DFT results

| compound | space group | measured | theory | remark | formation energy [eV per atom] |
|---|---|---|---|---|---|
| Mn2 V2 W1 | R-3m | - | PET-OMat-S (machine-learned potential) | - | -0.08 |
| Mg2 S3 Se1 Zn2 | R3m | - | hybrid DFT (HSE06) | doubtful: it includes the strain energy of another functional's geometry | -1.19 |
| Hf1 S4 Se2 Ti2 | P-3m1 | - | rev-vdW-DF2 | - | -1.44 |
| beta-SrSi2 | I41/amd | formation enthalpy = -120.9 kJ/mol, or -0.4177 eV/atom (298 K, Knudsen effusion mass spectrometry and weight loss) | PET-MAD-S 1.6 (machine-learned potential) | - | -0.43 |